Simulation summary

r2SCAN run on ZnSi2C2 [No. 166] finished: bulk modulus = 163 GPa
r2SCAN run on Cu [Fm-3m] finished: bulk modulus = 164 GPa; vs lab value: bulk modulus 135.3 GPa (single crystal, from literature single-crystal elastic constants)
r2SCAN run on inverse perovskite LiBaF3 finished: bulk modulus = 80 GPa; vs lab value: bulk modulus 74.24 GPa (cubic, 293 K, adiabatic, from single-crystal elastic constants, ultrasonic pulse)
r2SCAN+rVV10 run on LaMg2Sb2 [No. 164] finished: bulk modulus = 54 GPa
r2SCAN run on Ta3WSe2 [No. 99] finished: bulk modulus = 67 GPa
r2SCAN run on Ca3NdCu2Al2O10 [No. 4] finished: bulk modulus = 134 GPa
r2SCAN run on NbOF3 [No. 19] finished: bulk modulus = 35 GPa
r2SCAN run on Ca2Lu3Zn2N5 [No. 139] finished: bulk modulus = 112 GPa
r2SCAN run on Hf2Ta2O9 [Amm2] finished: bulk modulus = 199 GPa
r2SCAN run on Sc3C4 [No. 71] finished: bulk modulus = 139 GPa; vs lab value: Sc3C4 (P4/mnc): bulk modulus 144 GPa
r2SCAN run on Ca2Y2TeSe3 [R-3m] finished: bulk modulus = 61 GPa
PBEsol run on Pd2InSb [No. 123] finished: bulk modulus = 127 GPa
r2SCAN+U+rVV10 run on VO2F [No. 12] finished: bulk modulus = 37 GPa
r2SCAN+U run on MnSnGeO6 [P42nm] finished: bulk modulus = 231 GPa
r2SCAN run on BaZn(BO3)F [No. 174] finished: bulk modulus = 92 GPa
r2SCAN run on CaCdO2 [No. 166] finished: bulk modulus = 131 GPa